Simulation summary

La7Ni3 (space group P63mc)
functional: GGA-PBEsol
lattice constant a: 9.885 Å
lattice constant c: 6.320 Å
density: 7.131 g/cm³
mean distance to the nearest neighbour: 2.821 Å
shortest distance from La to its first shell of neighbours: 2.797 Å
longest distance from La to its first shell of neighbours: 3.046 Å
measured: a = 10.14, c = 6.475 Å (diffraction)

MnCoNi2 (space group Pmm2)
functional: GGA-PBEsol
lattice constant a: 3.478 Å
lattice constant b: 3.496 Å
lattice constant c: 10.42 Å
density: 9.092 g/cm³
mean distance to the nearest neighbour: 2.448 Å
shortest distance from Ni to its first shell of neighbours: 2.443 Å

MgCdF4 (space group Cmmm), -1.5% biaxial strain in the (010) plane
functional: GGA-PBEsol
lattice constant a: 6.851 Å
lattice constant b: 7.007 Å
lattice constant c: 3.193 Å
density: 4.609 g/cm³
mean distance to the nearest neighbour: 2.013 Å
shortest distance from Mg to its first shell of neighbours: 1.940 Å

Hf<sub>2</sub>SrSnO<sub>6</sub> (space group P4/mmm), at 3 GPa
functional: GGA-PBE
lattice constant a: 4.113 Å
lattice constant c: 8.232 Å
density: 7.860 g/cm³
mean distance to the nearest neighbour: 2.225 Å
mean distance from the Sn site to its 12 nearest neighbours: 2.929 Å